crystal; symmetry; system; method; remark; volume per atom [Å3/atom]; experiment
In₃O₄Br; P4/mmm, No. 123; at 16 GPa; PBEsol; -; 13.1; -
PtTe₂; Fd-3m, No. 227; -; LDA; -; 27.6; PtTe2 (P-3m1): volume = 24.43 Å³/atom (diffraction)
Ge₁₃C₃; Cm, No. 8; -; MACE-MPA-0 (machine-learned potential); -; 18.4; -
AgAuS; Cmcm, No. 63; +0.75% biaxial strain in the (001) plane; PBEsol; -; 20.0; -
B32 LiGa; -; -; PET-OMAD-S (machine-learned potential); -; 14.6; volume = 14.67 Å³/atom (diffraction)
SrCa2Fe6O12; P-6; -; PBE+U; -; 11.3; -
Sn₂GeSiO₈; I-4, No. 82; -; SevenNet-0 (machine-learned potential); -; 10.5; -
YSc₂N₃; P-3m1, No. 164; at 3 GPa; PBE; -; 12.3; -
Sc₂OSeTe; P1, No. 1; -; MACE-MPA-0 (machine-learned potential); -; 20.1; -
WMoS₂Se₂; P-3m1, No. 164; -1% uniaxial strain along [1-100]; PBE+D3(BJ); -; 18.4; -
AlBCS; P3m1, No. 156; -; r2SCAN+rVV10; -; 12.1; -
PbGe; F-43m; -; PET-MAD-S 1.6 (machine-learned potential); -; 32.3; -
InAlNSb; P3m1, No. 156; +1% uniaxial strain along [0001]; r2SCAN+SOC; -; 21.7; -
rock-salt PbSe; -; -; PBEsol; -; 28.4; volume = 28.67 Å³/atom (298 K, diffraction)
SrSc₂PbO₆; P4/mmm, No. 123; at 2 GPa; PBE; -; 14.0; -
t-HfO₂; -; -; PBE; -; 11.2; HfO2 (P21/c): volume = 11.53 Å³/atom (diffraction)
TaW; Pm-3m; -; EAM (force field); -; 16.8; -
TaV₂ Laves phase; Fd-3m, No. 227; -; r²SCAN; -; 14.9; volume = 15.29 Å³/atom (diffraction)
Cu₆SnSb; Pmm2, No. 25; +3% uniaxial strain along [001]; PBE; -; 15.0; -
Ge₄SSeTe₂; C2/m, No. 12; at 3 GPa; PET-OMat-S (machine-learned potential); -; 22.9; -
La₂MnVO₆; P2₁/c, No. 14; -; PBE+U; -; 12.9; -
TaIrSi₂; Pmn2₁, No. 31; +1.5% biaxial strain in the (001) plane; PBE; -; 14.8; -
InAlAsN; Pmm2, No. 25; -0.75% biaxial strain in the (001) plane; PET-OMAD-S (machine-learned potential); doubtful: it relaxed to a cell whose proportions differ from the given one's by over 8%; 18.1; -
MoCoAl₁₀; R-3, No. 148; -; LDA; -; 14.3; -
PtS2; P-3m1; -1% biaxial strain in the (0001) plane; LDA; -; 16.4; unstrained PtS2 (P-3m1): volume = 18.26 Å³/atom (diffraction)
ordered Sc₀.₆Ga₀.₄N; I4/mmm, No. 139; -; PET-OMAD-S (machine-learned potential); -; 10.5; -
ordered Zr₀.₂₅Ti₀.₇₅O₂; Cm, No. 8; at 10 GPa; r²SCAN; -; 12.0; -
MnNi3; P-6m2; -; SevenNet-0 (machine-learned potential); -; 10.7; MnNi3 (Pm-3m): volume = 11.60 Å³/atom (diffraction)
ordered Si₁.₅Ge₃.₅C; Cm, No. 8; -; PBE; -; 18.7; -
CdMg2ZnO4; Amm2; +2.4% biaxial strain in the (001) plane; PET-OMAD-S (machine-learned potential); -; 13.8; -
In₄GaAlP₆; Cm, No. 8; +1.5% uniaxial strain along [100]; PET-MAD-S 1.6 (machine-learned potential); -; 23.9; -
ordered K₀.₅Na₀.₅F; R-3m, No. 166; -; CHGNet 0.3.0+D3(BJ) (machine-learned potential); -; 15.7; -